First-principles data

| crystal | space group | functional | mean atomic volume [Å^3/atom] | experiment |
|---|---|---|---|---|
| Hf2Pd | I4/mmm | GGA-PBE | 19.6 | volume 19.48 Å³/atom (diffraction) |
| GaNiCo2 | P4/mmm, no. 123 | r²SCAN | 11.4 | - |
| dithallium sulfide | P31m, no. 157 | rev-vdW-DF2 | 30.0 | Tl2S (R3): volume 28.91 Å³/atom (diffraction) |
| lanthanum dioxide carbonate | Cmcm, no. 63 | GGA-PBE | 14.6 | - |
| ordered Cs0.5Na0.5RuO3 | P-31m, no. 162 | r2SCAN+rVV10 | 16.4 | - |
| BeZnSi2O6 | C2, no. 5 | r²SCAN | 12.2 | - |
| HfZnO3 | R-3, no. 148 | r²SCAN | 11.5 | - |
| BaNaSb | P-62m, no. 189 | BEEF-vdW | 36.3 | - |
| β-PdCl2 | R-3 | r2SCAN+rVV10 | 22.8 | PdCl2 (Pnnm): volume 23.33 Å³/atom (diffraction) |
| FeH2 | I4/mmm | r²SCAN | 6.2 | - |
| iron(III) oxyfluoride | P1, no. 1 | r2SCAN+U | 11.1 | - |
| SnZnCs2Te4 | I-42m, no. 121 | r²SCAN | 39.2 | - |
| brookite titanium(IV) oxide | - | r²SCAN | 10.7 | volume 10.72 Å³/atom (diffraction) |
| TeOF2 | P41 | r2SCAN+rVV10 | 14.7 | TeOF2 (P21): volume 15.07 Å³/atom (diffraction) |
| Al2Sc | I4_1/amd, no. 141 | r²SCAN | 18.0 | - |
| Ba5SrIn2O2 | I4/mmm | r2SCAN+rVV10 | 31.8 | - |